Simulation summary

The (1 1 1) facet of awaruite (Ni3Fe) (6.0 Å film) was studied in DFT (PBEsol), where its work function equals 5.2 eV.
Within r2SCAN meta-GGA, V_Zn⁰ in rhombohedral ordered Mg0.5Zn0.5O [R-3m, No. 166] (28-atom cell) is found to have a mean outward shift of the defect site's first shell of neighbours of 0.136 Å and a largest shift of a host atom of 0.139 Å.
Within SevenNet-0 (machine-learned potential), a neutral O vacancy (next to 6 Mg) in Mg3CuO4 [Pm-3m] (32-atom cell, from the pure elements) is found to have a defect formation energy of 5.5 eV.
Within DFT (PBE), γ-cuprous chloride is found to have a volume of 20 Å³ per atom. In experiments on it, the volume is 19.90 Å³/atom (diffraction).
Within PET-MAD-S 1.6 (machine-learned potential), the (1 1 0) facet of orthorhombic PtBa2H6 [Cmce, No. 64] (10.9 Å film) is found to have a surface energy of 0.6 J/m².
monoclinic NbTaO5 [Pm, No. 6] was studied in DFT (PBEsol), where its volume equals 14 Å³ per atom.
Within HSE06@PBE, the (11-20) facet of trigonal LiAlS2 (lithium aluminum disulfide) [P3m1, No. 156] (7.5 Å film) is found to have an electron affinity of 3.1 eV.
Within r2SCAN meta-GGA, In substituting for Au in SrAuSi3 [I4mm] (1 in 5) is found to have a density of states within about 0.4 eV of the Fermi level of 0.228 states/eV per atom.
Within DFT-LDA, the (11-20) facet of trigonal CoScTeSe [P3m1, No. 156] (5.5 Å film) is found to have a work function of 4.2 eV.
Within DFT (PBEsol), the (010) surface of In2Ga2P3Bi [Cm] (6.1 Å film) is found to have an electron affinity of 4.6 eV.
Within DFT (PBE), the (100) surface of LiMnAsO4 [I-4] (7.5 Å film) is found to have an ionization potential of 6.0 eV.
Within r2SCAN meta-GGA, Ga substituting for Pb in PbSbO2Cl [Cmcm] (1 in 6) is found to have a computed gap between filled and empty levels of 1.203 eV.
Within DFT (PBE), a neutral O vacancy (site 3 of 3) in thortveitite (Sc2Si2O7) [C2/m] (33-atom cell, from the pure elements) (remark: doubtful: it includes the strain energy of another functional's geometry) is found to have a defect formation energy of 5.7 eV.
The (001) surface of rutile TiO2 [P42/mnm] (14.6 Å film) was studied in HSE06 hybrid DFT, where its ionization potential equals 6.9 eV. As measured, the (001) surface of TiO2 (P42/mnm) has an ionisation energy of 7.57 eV (single crystal, (001) face, UPS work function plus XPS valence-band edge).
A sheet of monoclinic GeP [C2/m] (1 layer) was studied in DFT-LDA, where its hole mass (harmonic mean over directions) equals 1.514 m_e.
rhombohedral MoV2NbO6 [R3, No. 146] was studied in PET-OMat-S (machine-learned potential) (remark: doubtful: it relaxed to a cell whose proportions differ from the given one's by over 8%), where its elastic Debye temperature equals 536.3 K.